Computed values

HSE06 run on RbKSc2As2O(1 0 0) surface [I4mm], 8.7 Å thick finished: calculated bandgap = 0.65 eV
rVV10 run on P2WO8 [P-3m1] (remark: doubtful) finished: mh* (harmonic average over directions) = 6.353 m0
HISS run on BaAu2SnS4 [I222] finished: conduction-band effective mass = 0.38 m0
rVV10 run on Ge2S3Se [Cm] finished: E_form = -0.32 eV atom⁻¹
r2SCAN run on chalcopyrite silver indium selenide, Cr_In, site fraction 1/8 finished: net spin magnetisation per cell = 3 Bohr magnetons, highest spin moment of any atom = 3.184 Bohr magnetons
SevenNet-0 (machine-learned potential) run on YTiGe [I4/mmm] finished: average volume per atom = 21.3 A^3/atom; vs expt.: volume = 20.85 Å³/atom (diffraction)
PBEsol run on double perovskite Sr2CoMoO6 [I4/m], Ca_Sr, site fraction 1/6 (remark: not the ground state) finished: ΔE_sub = 0.28 eV
LDA run on WGeAs(1 1 0) surface [C2/m], 12.1 Å thick finished: work function = 5.11 eV
HSEsol run on Cs2TeCl4Br2(1 0 0) surface [I4/mmm], 3.8 Å thick finished: ionization potential (IP) = 6.76 eV
PBEsol run on ZrTiSe2Te2, As_Te (site 4 of 4) in a sheet, site fraction 1/12 finished: N(E) within ~0.4 eV of EF = 0.349 states/eV per atom
HSE06 run on Au3Ge2(1 0 0) surface [P-1], 19.5 Å thick finished: calculated bandgap = 0.00 eV
LC-ωPBE run on Cd6Zn2Se5Te3 [P3m1] finished: calculated largest eigenvalue gap in the neighborhood of the Fermi level = 5.645 eV, calculated occupied-unoccupied gap = 5.645 eV